Simulation summary

With r2SCAN+U, we obtain for nickel metavanadate in C2/m a theoretical direct gap E_g^dir of 2.83 eV.
Calculations on TaW3 in C2/m with r2SCAN yield a net spin moment of 0.00 μB per atom.
Calculations on FeNi11Ga2Al2 in P4/mmm with r2SCAN yield a K_0 of 199 GPa.
Calculations on Lu2ZnSe4 in P63mc with r2SCAN yield a K_0 of 62 GPa.
Calculations on RaBON in R3c with r2SCAN+D4 yield an E_form of -2.00 eV per atom.
Calculations on the (116) Ga2SnBi2 surface in I4/mmm with r2SCAN yield a H2O adsorption energy ΔE_ads in the molecular state from r2SCAN of -0.15 eV.
With r2SCAN, we obtain for AgB3O5 in Pna21 a theoretical band-gap energy of 3.17 eV.
Calculations on ZrPt3 in P63/mmc with r2SCAN yield a K_0 of 241 GPa.
Calculations on the (010) GaTi2VO8 surface in Pc with HSE06, with the vacuum from r2SCAN+rVV10 yield an EA (HSE06, most stable surface) of 6.12 eV.
With r2SCAN+rVV10, we obtain for Rb2TlPt3Ir3B7N7Te12 in P3 a sliding barrier ΔE_slide of 0.45 meV/Å².
Calculations on the (113) NiSi3 surface in P21/m (nonmagnetic calculation) with r2SCAN+rVV10 yield a surface formation energy of 1.20 J/m2.
Calculations on ZrIrSb in F-43m with HSE06 yield a theoretical band-gap energy of 2.09 eV. In the lab, it shows an optical gap of 1.9 eV (diffuse reflectance).
Calculations on ReAlGe in I4mm with r2SCAN yield a net spin moment of 0.00 μB per atom.
Calculations on Na2ZnH2Te in Pnma with r2SCAN+rVV10 yield a net spin moment of 0.00 μB per atom.
With r2SCAN, we obtain for V3C2 in R-3c a density of 5.77 g cm⁻³, a signed distance to the hull of all other phases (positive above) of 50 meV per atom, a cohesive energy (E_coh) of 6.40 eV per atom and a density of states at the Fermi energy of 0.71 per eV per atom.
Calculations on Nb7Mo2C8 in C2/m with r2SCAN yield a density of 7.86 g cm⁻³, a signed distance to the hull of all other phases (positive above) of 50 meV per atom, a cohesive energy (E_coh) of 7.41 eV per atom and a density of states at the Fermi energy of 0.40 per eV per atom.